rhombohedral boron nitride, two-dimensional (2D) nanosheet, 1 ML / rev-vdW-DF2 / calculated direct band gap: 4.723 eV; vs measured: BN (hexagonal (layered), P63/mmc): smallest direct gap 6.42 eV (film, 300 K, photocurrent excitation spectroscopy)
BiAsSeTe₂, two-dimensional (2D) nanosheet / rVV10 (remark: doubtful) / electron affinity χ: 4.97 eV
hexagonal Rb3Sb (space group P63/mmc), (0001) surface, 11.1 Å film / PBEsol / electron affinity χ: 1.84 eV; vs measured: Rb3Sb (cubic): electron affinity 1.2 eV (p-type photocathode)
L10 PdNi, (1 1 0) surface plane, slab thickness = 9.4 Å / PBEsol / vacuum work function: 5.10 eV
In2SeS (space group P-3m1), sheet, 3 layers / PBE+D3(BJ) (remark: doubtful) / ionization potential: 5.85 eV
ordered PbZr₀.₅Ti₀.₅O₃ (space group P4mm, No. 99), In incorporated on the Pb sublattice, sublattice concentration 1/6 / r2SCAN / lattice parameter along the a axis: 5.632 Å / lattice parameter c: 4.343 Å / mean dopant-site bond length (CN = 4): 2.288 Å / change in cell volume per atom: -0.079 %
CuAl7 (space group Cmmm), (010) surface, 11.5 Å film / EAM (force field) / surface formation energy: 1.05 J m-2
ordered PbSe₀.₅Te₀.₅ (space group R3̄m, No. 166), (112̄0) surface plane, slab thickness = 8.8 Å / PBE (remark: doubtful: it includes the strain energy of another functional's geometry) / surface formation energy: 0.24 J m-2
indium(II) sulfide (InS) (space group P6₃/mmc, No. 194) / PBE+D3(BJ) / formation energy per atom: -0.60 eV/atom; vs measured: InS (Pnnm): formation enthalpy -138.1 kJ/mol (298.15 K)
Ga₂Al₂NP₃ (space group Cm, No. 8) / LDA (remark: doubtful: it includes the strain energy of another functional's geometry) / formation energy per atom: -0.56 eV/atom
elemental manganese (Mn) (space group Fm3̄m, No. 225), (0 0 1) surface plane, slab thickness = 3.5 Å / PBE (remark: doubtful) / nearest-neighbor distance averaged over all atoms: 2.275 Å / film thickness measured between the outermost atomic centers: 1.448 Å / shortest interatomic distance: 2.275 Å
BaSbO₂Cl (space group Cmcm, No. 63) / r2SCAN (remark: doubtful: it includes the strain energy of another functional's geometry) / formation energy per atom: -2.36 eV/atom